Simulation summary

Hf2TiN3 in #71 was studied in HSE, where its lowest ω_opt(Γ) (< 0 if imaginary) equals 131.7 cm-1.
Within HSE, Ca4In in #87 (remark: doubtful) is found to have an average DOS within approximately ±0.2 eV of the Fermi level of 0.708 states/eV per atom.
Within r²SCAN, NaLiBeS2 in #46 is found to have a mean atomic volume of 17 Å³/atom.
Within HSE, SrGeNb2O8 in #12 is found to have a calculated smallest direct gap of 5.860 eV.
Within PET-MAD-S 1.6 (machine-learned potential), LaGa6Si in #123 is found to have a compression modulus of 73 GPa.
MgCdSi2P4 in #82 (+2.4% (001) biaxial strain) was studied in HISS, where its lowest ω_opt(Γ) (< 0 if imaginary) equals 100.3 cm-1.
Within GGA-PBEsol, HfZrTi2N2 in #6 is found to have a lowest ω_opt(Γ) (< 0 if imaginary) of 55.01 cm-1, an electron-phonon coupling strength λ of 0.389 and an electron mean free path at 300 K of 5.115 nm.
cubic perovskite cesium calcium tribromide in #221 (uniaxially strained by +1% along [001], zero transverse strain) was studied in r²SCAN, where its calculated energy gap equals 5.1 eV.
Within GGA-PBEsol, NaScTe2 in #166 is found to have an enthalpy of formation of -1.2 eV/atom.
PdNiIn2 in #225 was studied in BEEF-vdW, where its mean atomic volume equals 17 Å³/atom.
ZrRhPdAu in #47 was studied in LDA, where its mean atomic volume equals 16 Å³/atom.
calcium nitride chloride in #166 was studied in r²SCAN, where its calculated smallest direct gap equals 2.712 eV.
zinc blende beryllium monosulfide (-1% (111) biaxial strain) was studied in r²SCAN, where its mean atomic volume equals 14 Å³/atom.
BaAu2O4 in #88 (-1.2% uniaxial deformation along [001]) was studied in GGA-PBEsol, where its mean atomic volume equals 15 Å³/atom. Experiment gives unstrained BaAu2O4 (I41/a) a volume of 15.14 Å³/atom (diffraction).
Sb3InSe2S2Te2 in Cm was studied in rVV10, where its enthalpy of formation equals -0.3 eV/atom.
Within HISS, In4PN2Sb in #6 is found to have a mean atomic volume of 21 Å³/atom.
Ni2CuSb in #225 was studied in BEEF-vdW, where its mean atomic volume equals 14 Å³/atom.
Ca2PdPtGe6 in #38 was studied in HSE, where its mean atomic volume equals 20 Å³/atom.
Within LDA (VWN), HgPbSe in #156 (in the HgSnSe lattice) is found to have an average DOS within approximately ±0.2 eV of the Fermi level of 0.208 states/eV per atom and a ⟨v_F⟩ of 7.600 10⁵ m/s.
Within HSE, HfRuIrAl in F-43m is found to have a mean atomic volume of 15 Å³/atom.
Pd2Cl5F3 in #8 was studied in r²SCAN, where its conduction-band effective mass equals 0.69 m0.
Within vdW-DF2, MnP-type PtGe in Pnma (+0.75% biaxial strain in the (100) plane) is found to have an average DOS within approximately ±0.2 eV of the Fermi level of 0.382 states/eV per atom, a strain energy of 0.757 meV atom⁻¹ and a mean in-plane stress σ_∥ (positive = tensile) of 0.640 GPa.
Ba4N2HCl in #166 was studied in HSE, where its calculated smallest direct gap equals 2.047 eV, its orientationally averaged effective hole mass (harmonic average) equals 1.534 m0, its isotropic shear modulus μ (Hill approximation) equals 19.95 GPa, its Young's modulus E in the Hill approximation equals 51.06 GPa, its elastic modulus C11 equals 69.39 GPa and its elastic modulus C12 equals 28.42 GPa.
Within r²SCAN, Li2Al2SeS3 in C2 is found to have a static dielectric constant of 7.